Computed values

Crystal  Symmetry  System  Method  Volume per atom [Å^3/atom]  experiment
Al4Nb  R-3m, no. 166  -  r²SCAN+SOC  16.7  -
Ga6P2As3Sb  P-4m2, no. 115  -  HISS  22.5  -
ordered Ga0.2In0.8As0.6Sb0.4  R3m, no. 160  -  r²SCAN  29.9  -
Nb3BeTa2  R-3m, no. 166  -  MACE-MPA-0 (machine-learned potential)  17.1  -
orthorhombic LaYO3  Pnma  -  PET-OMAD-S (machine-learned potential)  15.2  -
ordered Ni2Ge0.5Si0.5  P4/mmm, no. 123  -  AM05  12.5  -
ordered Ga0.25Al0.75P0.75As0.25  Pmm2, no. 25  -  r²SCAN  21.0  -
In4PSb3  P3m1  -  vdW-DF  36.2  -
TaZr3Si4Te4  I4mm, no. 107  -  rVV10  22.9  -
tetragonal perovskite RuSrO3  I4/mcm, no. 140  +1% uniaxial strain along [001]  GGA-PBEsol  11.9  unstrained RuSrO3 (Pnma): volume = 12.08 Å³/atom (diffraction)
CaMg2Pt3  P4/mmm  -  GGA-PBEsol  16.7  -
BiY6O12  R-3, no. 148  -1.6% uniaxial strain along [0001]  GGA-PBEsol  13.6  -
cubic Sr2Si  Fm-3m, no. 225  -  r²SCAN  37.0  Sr2Si (Pnma): volume = 33.35 Å³/atom (diffraction)
TlGa4AlP6  P3m1  -  r²SCAN  21.4  -
NbW2TiC4  Pmm2, no. 25  -  GGA-PBEsol  10.3  -
perovskite SnBaO3  -  -  CHGNet 0.3.0 (machine-learned potential)  14.7  volume = 13.87 Å³/atom (diffraction)